Computed values

- MoSnS2Se2, sheet, in the ZrSnS2Se2 lattice: r2SCAN meta-GGA (remark: doubtful) near-Fermi-level density of states (DOS, window half-width ≈ 0.2 eV) 0.418 states/eV per atom
- AlB3N4 (R3m), at 1.5 GPa: MACE-MPA-0 (machine-learned potential) mean atomic volume 7.1 Å³/atom
- Sb4Se5S, sheet, +1.6% uniaxial strain in its plane, at right angles to a shortest lattice vector: PBE0@PBE VBM depth below vacuum 6.31 eV
- Heusler Co2MnSb: DFT (PBEsol) mean carrier speed at the Fermi energy 3.526 10⁵ m/s, largest local spin magnetic moment μ_spin 3.410 μB
- Zn5S4Te (I-4m2): PET-OMat-S (machine-learned potential) lowest zone-center optical phonon frequency (negative if imaginary) 47.55 cm-1
- MgZrO3 (P4mm): DFT-LDA (remark: doubtful: it relaxed to a cell whose proportions differ from the given one's by over 8%) formation energy -3.15 eV per atom
- MoS2, sheet: DFT (PBEsol) (remark: doubtful) hole conductivity effective mass (directional harmonic mean) 3.079 m₀
- Ga4TeSeS2 (P3m1): PBE+D3(BJ) ρ 4.702 g/cm^3, ⟨dNN⟩ 2.440 Å, unit-cell parameter a 3.768 Å, cell parameter along the c axis 15.79 Å, mean bond length between the Ga site and its 4 nearest neighbours 2.460 Å
- GeSi2N4 (Imma): r2SCAN meta-GGA (remark: without LO-TO splitting) highest phonon wavenumber at q = 0 (without LO–TO splitting) 930 cm-1
- hafnium tin oxide (HfSn3O8) (P-42m): DFT (PBEsol) calculated min. direct gap 1.729 eV
- hafnium titanium silicide (HfTiSi4) (Amm2), -3.6% (010) biaxial strain: r2SCAN meta-GGA near-Fermi-level density of states (DOS, window half-width ≈ 0.2 eV) 0.242 states/eV per atom
- scandium gallium oxide (ScGaO3) (C2/m), -2% uniaxial strain parallel to [100]: DFT (PBEsol) (remark: doubtful) hole conductivity effective mass (directional harmonic mean) 1.293 m₀
- CsKH6GeO6 (R3): r2SCAN meta-GGA me* 0.42 m₀
- anti-K2NiF4-type Ba4Sb2O: r2SCAN meta-GGA mean atomic volume 36.5 Å³/atom [experimental value: volume 33.55 Å³/atom (diffraction)]
- bcc wolfram: DFT-LDA K0 336 GPa [experimental value: bulk modulus 300 GPa (single crystal, from single-crystal elastic constants)]
- tantalum tungsten molybdenum selenide (TaWMo2Se8) (Pmm2), +2.25% (010) biaxial strain: PBE+D3(BJ) mean atomic volume 20.8 Å³/atom
- indium(II) selenide (InSe), sheet: DFT (PBE) calculated min. direct gap 1.463 eV
- actinium germanide (Ac3Ge) (P63/mmc): DFT (PBEsol) (remark: doubtful) near-Fermi-level density of states (DOS, window half-width ≈ 0.2 eV) 1.081 states/eV per atom
- α-ditantalum carbide (P-3m1), +1% (0001) biaxial strain: PW91 (remark: doubtful) mean carrier speed at the Fermi energy 4.032 10⁵ m/s
- CrMoO6, sheet, -0.5% biaxial strain in its plane: DFT-LDA hole conductivity effective mass (directional harmonic mean) 1.023 m₀, strain energy Es 0.349 meV atom⁻¹, average in-plane stress σ2D (+ tensile, − compressive) -0.664 N/m
- tungsten titanium oxide (WTiO4) (Cmmm): PET-MAD-S 1.6 (machine-learned potential) Hill-averaged shear modulus GH 88.19 GPa, VRH Young's modulus 235.8 GPa
- La2YLuO6 (P3m1), -0.5% uniaxial strain along [0001]: DFT (PBE) mean ε_trans 0.117 %
- lead bismuth titanium oxide (PbBi2TiO6) (R3): DFT-LDA (remark: doubtful) me* 0.90 m₀
- KAg2BN2 (I4/mmm): PBE+D3 (remark: doubtful: it includes the strain energy of another functional's geometry) formation energy 0.06 eV per atom
- TaSiCSn (R3m): vdW-DF-C09 (remark: doubtful: it includes the strain energy of another functional's geometry) formation energy 0.41 eV per atom
- molybdenum vanadium nitride (MoVN2) (P4/mmm), at 2.5 GPa: PET-OMat-S (machine-learned potential) mean atomic volume 9.4 Å³/atom
- Mg4LaCo (P-62m): DFT (PBE) unit-cell parameter a 10.29 Å, cell parameter along the c axis 4.422 Å
- TiSiC2 (R3m): LDA (VWN) hole conductivity effective mass (directional harmonic mean) 1.381 m₀
- face-centered cubic cobalt metal, FM: WC magnetic moment 1.67 μB per atom [experimental value: Co (fcc, Fm-3m): saturation moment per atom 1.751 μB (extrapolated from measurements above the hcp-fcc transformation)]
- GdB12 (Fm-3m): MS2 magnetic moment 0.53 μB per atom
- strontium tin arsenide (SrSn2As2) (R-3m), in the NaSn2As2 lattice: r2SCAN meta-GGA ⟨dNN⟩ 2.794 Å, mean bond length between the Sr site and its 6 nearest neighbours 3.086 Å
- rock-salt LaSe (Fm-3m): DFT (PBE) (remark: without LO-TO splitting) highest phonon wavenumber at q = 0 (without LO–TO splitting) 176 cm-1